DFT results

r²SCAN gives a Re-on-Cr substitution in C40 CrSi2 [P6222, no. 180] (1-in-9 replacement) an a-axis lattice constant of 4.391 Å, a cell parameter along the c axis of 6.352 Å, a mean dopant–neighbour distance over the 10 closest atoms of 2.554 Å and a volume change per atom of 1.694 %.
PBE predicts that a Cd-on-Zn substitution (site 1 of 2) in zinc hafnium tin oxide Zn2HfSnO6 [R3, no. 146] (1-in-8 replacement) has an a-axis lattice constant of 5.371 Å, a mean dopant–neighbour distance over the 3 closest atoms of 2.184 Å and a volume change per atom of 1.120 %.
PBEsol predicts that In substituting for Sn (8-fold site) in Co3Sn2S2 [R-3m] (1 in 8) has an a-axis lattice constant of 5.290 Å, a cell parameter along the c axis of 12.99 Å, a mean dopant–neighbour distance over the 8 closest atoms of 2.714 Å and a volume change per atom of 0.085 %.
PBE predicts that ordered Hf0.75Zr0.25O2 [I-42m, no. 121] has an a-axis lattice constant of 5.101 Å and a cell parameter along the c axis of 10.47 Å.
PBEsol gives the tungsten boride W2B [I4/mcm, no. 140] an a-axis lattice constant of 5.548 Å and a cell parameter along the c axis of 4.743 Å. As measured, W2B (I4/mcm) has a = 5.564 Å (tetragonal).
r²SCAN gives InGaNAs [P3m1, no. 156] an a-axis lattice constant of 3.767 Å and a cell parameter along the c axis of 6.180 Å.
PBE predicts that a Ga-on-Al substitution in titanium tantalum aluminum carbide Ti3Ta3Al2C4 [P-3m1, no. 164] (doped with 16.7% gallium) has an a-axis lattice constant of 3.097 Å, a cell parameter along the c axis of 18.91 Å, a mean dopant–neighbour distance over the 12 closest atoms of 2.984 Å and a volume change per atom of -0.153 %.
PBE predicts that a (10-10)-cut slab of intermetallic Sc2Pb (thickness t ≈ 9 Å) has an a-axis lattice constant of 5.124 Å, a lattice parameter b of 6.248 Å, a nearest-neighbor distance averaged over all atoms of 3.006 Å and a vertical distance between the top and bottom atoms of 7.451 Å.
r2SCAN+D3(BJ) gives a P-on-S substitution in NbMoSSe3 [P3m1, no. 156] (1-in-4 replacement) an a-axis lattice constant of 3.364 Å, a cell parameter along the c axis of 12.65 Å, a mean dopant–neighbour distance over the 3 closest atoms of 2.431 Å and a volume change per atom of 0.425 %.
PBEsol predicts that TiO2-II has an a-axis lattice constant of 4.538 Å, a lattice parameter b of 5.495 Å, a cell parameter along the c axis of 4.879 Å, a D_calc of 4.361 g/cm3, a nearest-neighbor distance averaged over all atoms of 1.867 Å and a separation of the closest pair of atoms of 1.867 Å. As measured, it has a = 4.531, b = 5.501, c = 4.906 Å (powder, on the paper's own axes) and a density of 4.37 g/cm³ (srilankite).
r²SCAN predicts that a C-on-N substitution (next to 1 Cr and 5 Ti) in titanium chromium nitride Ti3CrN4 [P4/mmm, no. 123] (1-in-16 replacement) has an a-axis lattice constant of 2.994 Å, a cell parameter along the c axis of 8.424 Å, a mean dopant–neighbour distance over the 6 closest atoms of 2.094 Å and a volume change per atom of 0.338 %.
r²SCAN gives a Si-on-Sb substitution in sodium tin antimonide NaSnSb [P63mc, no. 186] (1-in-8 replacement) an a-axis lattice constant of 4.320 Å, a cell parameter along the c axis of 11.48 Å, a mean dopant–neighbour distance over the 7 closest atoms of 2.975 Å and a volume change per atom of -2.797 %.